{"compound": "Be19B2C9", "space_group": "P6_3mc", "method": "r2SCANh", "formation enthalpy [eV per atom]": -0.24}
{"compound": "Ti2NbO5", "space_group": "P1", "method": "r2SCAN+U", "formation enthalpy [eV per atom]": -3.05}
{"compound": "YAlO3", "space_group": "Pnma", "method": "DFT-HSE06", "calculated bandgap energy [eV]": 7.36}
{"compound": "In6B", "space_group": "P-1", "method": "DFT-r2SCAN", "atomic volume [Å3/atom]": 24.3}
{"compound": "CuZn2O3", "space_group": "P2/m", "method": "DFT-r2SCAN", "remark": "the magnetic order is undecided", "net magnetization [μ_B/atom]": 0.00}
{"compound": "Ca3FeO4", "space_group": "Pmmm", "method": "DFT-r2SCAN", "net magnetization [μ_B/atom]": 0.00}
{"compound": "In6O8(O2)", "space_group": "R-3", "method": "DFT-r2SCAN", "calculated E_g (direct) [eV]": 0.22}
{"compound": "Ca2WAl", "space_group": "P2/m", "method": "DFT-r2SCAN", "mass density [g cm⁻³]": 4.02, "energy relative to the most stable decomposition products [meV per atom]": 126, "cohesive energy [eV per atom]": 3.97, "electronic density of states at the Fermi level N(E_F) [per eV per atom]": 0.63}
{"compound": "IrCdIn", "space_group": "C2/c", "method": "r2SCAN+rVV10", "net magnetization [μ_B/atom]": 0.00}
{"compound": "MgVSe2", "space_group": "Pmma", "method": "DFT-HSE06", "calculated bandgap energy [eV]": 2.93}
{"compound": "RbKAuBi", "space_group": "P2_1/m", "method": "r2SCAN+rVV10", "net magnetization [μ_B/atom]": 0.00}
{"compound": "Mn7Ge2Sb16", "space_group": "R-3", "method": "DFT-r2SCAN", "net magnetization [μ_B/atom]": 0.92}
{"compound": "CuHgO2", "space_group": "P2_1/c", "method": "r2SCAN+U", "formation enthalpy [eV per atom]": -0.60}
{"compound": "K3VO4", "space_group": "I-42m", "method": "DFT-r2SCAN", "atomic volume [Å3/atom]": 18.5, "measured": "volume = 17.82 Å³/atom (diffraction)"}
{"compound": "BeNiO2", "space_group": "P2/m", "method": "DFT-HSE06", "formation enthalpy [eV per atom]": -1.94}
{"compound": "In4C", "space_group": "P2/c", "method": "DFT-r2SCAN", "net magnetization [μ_B/atom]": 0.00}